Within r2SCAN, GeHgO3 (space group R32) is found to have a lattice parameter a of 5.508 Å, a unit cell dimension c of 13.44 Å, a calculated density of 9.065 g/cm^3 and an average nearest-neighbor distance of 1.986 Å.
Sn (space group Pm-3m) (started as Pm-3m) was studied in PBEsol, where its volume per atom equals 27.9 Å3/atom. Experimentally, Sn (I41/amd) has a volume of 27.06 Å³/atom (298 K, diffraction).
ordered In0.5Ga0.5AlS3 (space group Cm) was studied in PBE (remark: doubtful), where its directionally averaged hole effective mass (harmonic mean) equals 1.002 m_0.
InAlB$_2$N$_4$ (space group P3m1) was studied in LDA, where its calculated smallest direct gap equals 0.145 eV.
rock-salt silver chloride (under uniaxial strain of -1.6% in the [001] direction) was studied in PBE (remark: without LO-TO splitting), where its maximum zone-center phonon frequency (no LO-TO splitting) equals 113 cm-1. When unstrained AgCl (Fm-3m) is measured, the highest zone-centre phonon is 105 cm⁻¹ (290 K, far-infrared reflection).
calcium disilicide (space group P4$_1$32) was studied in PBE, where its formation energy from the elements equals -0.34 eV atom⁻¹. Experimentally, CaSi2 (R-3m) has a formation enthalpy of -113 kJ/mol, or -0.392 eV per atom (give or take 0.017, at 298 K, from vapour pressures by Knudsen effusion).
W3MoSi8 (space group C2/m) (at 4 GPa) was studied in SCAN, where its density of states N(E) averaged over approximately E$_F$ ± 0.4 eV equals 0.090 states/eV per atom.
L12 Ni$_3$Fe (under uniaxial strain of -0.5% in the [001] direction) was studied in LDA, where its volume per atom equals 10.2 Å3/atom. Experiment gives unstrained Ni3Fe (Pm-3m) a volume of 11.14 Å³/atom (diffraction).
Within PBEsol, orthorhombic tridymite (silica) (space group C222$_1$) (under uniaxial strain of +1.5% in the [010] direction) is found to have a largest Si–ligand distance in the first coordination shell of 1.621 Å and an average transverse strain of -0.064 %.
mercury zinc sulfide (HgZn$_3$S$_4$) (space group P-4m2) (+1.2% (001) biaxial strain) was studied in CHGNet 0.3.0 (machine-learned potential), where its volume per atom equals 22.0 Å3/atom.
theta-alumina (-2% (001) biaxial strain) was studied in PBE, where its largest O–ligand distance in the first coordination shell equals 1.989 Å and its strain perpendicular to the (001) plane equals 1.122 %.
Within PBEsol, Ba2SrTi3O9 (space group Amm2) is found to have an average electron effective mass of 0.65 m_0.
Within PBEsol, Ti$_2$SnCN$_2$ (space group P3m1) is found to have a lattice parameter a of 3.095 Å, a unit cell dimension c of 7.701 Å, a calculated density of 6.616 g/cm^3 and an average nearest-neighbor distance of 2.161 Å.
Within LDA, ordered In0.25Ga0.25Al0.5N (space group P-42m) is found to have a calculated bandgap of 2.09 eV.
Within PBE, H$_4$PF (space group P6$_3$mc) is found to have an average electron effective mass of 0.55 m_0.
Within PBEsol, an ultrathin sheet of tungsten diselenide is found to have an ionization energy of 5.16 eV.
α-V2O5 (space group Pmmn) was studied in LDA (remark: doubtful: it relaxed to a cell whose proportions differ from the given one's by over 8%), where its formation energy from the elements equals -2.67 eV atom⁻¹. Measurements on it find a formation enthalpy of -1552.4 kJ/mol.
Within MACE-MPA-0 (machine-learned potential), In$_4$Ga$_2$As$_3$Sb$_3$ (space group Amm2) is found to have a minimum optical phonon frequency ω$_{min}$ at the Γ point (imaginary modes negative) of -47.04 cm-1.
Within rigid-ion Morse (force field), zirconium titanate (space group I-4m2) (under uniaxial strain of +1% in the [110] direction) is found to have a volume per atom of 12.9 Å3/atom.
magnesium cadmium zinc telluride (MgCd$_2$ZnTe$_4$) (space group Cm) was studied in PBEsol, where its average electron effective mass equals 0.10 m_0.
Within HSE06, CuAu-ordered AlInAs$_2$ (+1.6% [110] uniaxial strain, lateral dimensions fixed) is found to have a calculated smallest direct gap of 1.256 eV.
magnesium oxide (-0.8% (111) biaxial strain) was studied in PET-OMat-S (machine-learned potential), where its volume per atom equals 9.5 Å3/atom. As measured, unstrained MgO (Fm-3m) has a volume of 9.33 Å³/atom (298 K, diffraction).
Within HSE03, ScGe$_2$SbTe$_5$ (space group P3m1) (+1.5% (0001) biaxial strain) is found to have a calculated smallest direct gap of 0.565 eV.
hexagonal LaLi4Rb (space group P6/mmm) (-3% uniaxial strain along [0001]) was studied in PBEsol, where its volume per atom equals 34.2 Å3/atom.
monoclinic nickel diphosphide (space group C2/c) (+1.6% (100) biaxial strain) was studied in PW91 (remark: doubtful: the k-points may have missed a band edge, or a crossing of bands), where its calculated bandgap equals 0.37 eV. When unstrained NiP2 (monoclinic, C2/c) is measured, the band gap is 0.5 eV (polycrystal, thermal gap extrapolated to 0 K, resistivity vs temperature).
Within PBEsol, RuCoAl$_2$ intermetallic (space group P4/mmm) (P4/mmm-ordered, unlike-pair fraction 67%) is found to have an E$_{rel}$ (reference: P4/mmm ordering, 33% unlike pairs) of -11.15 meV/atom.
Within r2SCAN, YSc4InN6 (space group Cm) (+3.6% shear strain between [010] and [001]) (remark: doubtful) is found to have an ε$_s$ of 53.3.
barium palladium phosphide (BaPd$_2$P$_2$) (space group P4/mmm) was studied in WC (remark: doubtful: it includes the strain energy of another functional's geometry), where its formation energy from the elements equals -0.83 eV atom⁻¹.
Ge2CO2 (space group I-4m2) was studied in MACE-MPA-0+D3(BJ) (machine-learned potential), where its B$_0$ equals 99 GPa.
Within PBE, Si$_5$CGe$_4$ (space group R3m) (+3% (0001) biaxial strain) is found to have a volume per atom of 20.7 Å3/atom.
Within r2SCAN, dititanium carbide (space group Fd-3m) is found to have a calculated bandgap of 0.00 eV.
Pt$_2$NiCu intermetallic (space group P-6m2) was studied in r2SCAN, where its net spin moment equals 0.28 μB per atom.